First-principles data

r²SCAN run on Hf3ZrSe8, two-dimensional crystal, +6% uniaxial strain along the shortest lattice vector, other dimensions fixed finished: calculated Eg (direct) = 1.059 eV
GGA-PBEsol run on InBAsSb (R3m, No. 160) (remark: doubtful: the gap is so narrow that the bands may be crossed or inverted) finished: calculated Eg (direct) = 0.117 eV
HSE06@PBE run on In3Al2GaP3As3 (Cm), -3% uniaxial strain along [001], other dimensions held finished: calculated Eg (direct) = 1.913 eV
SCAN run on IrSbSe (Pca2_1, No. 29), cell parameters taken from IrSbS finished: calculated Eg (direct) = 1.339 eV
GW (G0W0@PBE) run on LaAgOS (P4/nmm, No. 129) finished: calculated Eg (direct) = 2.106 eV
TASK run on NaLiS2 (P3m1), +0.5% biaxial strain in the (0001) plane finished: calculated Eg (direct) = 2.136 eV
r²SCAN run on NaBiHfTiO6 (F-43m) finished: calculated Eg (direct) = 1.769 eV
GW (G0W0@PBE) run on Mo2Se3Te (P3m1, No. 156), under biaxial strain of -2% in the (0001) plane (remark: doubtful) finished: calculated Eg (direct) = 1.297 eV [observed: Mo2Se3Te (alloy, P63/mmc): optical gap 1.42 eV (1 layer, photoluminescence peak)]